Calculated properties

[PET-OMAD-S (machine-learned potential)] post-perovskite magnesium metagermanate [Cmcm, no. 63], (100) in-plane biaxial strain of +2%: cell volume per atom = 9.5 Å³/atom [experiment: unstrained MgGeO3 (C2/c): volume 10.88 Å³/atom (293 K, diffraction)]
[PBEsol] Y2LaO4I [P4/mmm, no. 123]: electron effective mass m* = 0.92 m_e
[PET-OMat-S (machine-learned potential)] Fe3DyB2 [P6/mmm, no. 191]: formation energy per atom = -0.36 eV/atom
[r2SCAN+rVV10] TlYSeTe [P-6m2, no. 187]: formation energy per atom = -1.42 eV/atom